First-principles data

Within SevenNet-0 (machine-learned potential), Ga4AlPAs4 in R3m, no. 160 is found to have an atomic volume of 23.1 Å^3/atom.

ordered InP0.5As0.5 in P-4m2, no. 115 (+2% uniaxial strain along [100]) was studied in GFN1-xTB (tight binding), where its atomic volume equals 27.4 Å^3/atom.

Within PBE, ordered Sn0.125Ge0.875 in Cm, no. 8 is found to have an atomic volume of 25.7 Å^3/atom.

delta′-niobium mononitride in P63/mmc, no. 194 was studied in r2SCAN, where its atomic volume equals 10.8 Å^3/atom. In the lab, it shows a volume of 10.55 Å³/atom (diffraction).

Nb3MoS8 in Pmm2, no. 25 (+2% uniaxial strain along [001]) was studied in vdW-DF-C09, where its atomic volume equals 18.7 Å^3/atom.

defect chalcopyrite zinc selenogallate in I-4, no. 82 was studied in PBEsol, where its atomic volume equals 23.6 Å^3/atom.

Within PBEsol, TaAlW5Mo in R3m, no. 160 is found to have an atomic volume of 15.7 Å^3/atom.

ordered W0.5Mo0.5 in Ama2, no. 40 (+1.2% uniaxial strain along [010]) was studied in EAM (force field), where its atomic volume equals 16.6 Å^3/atom.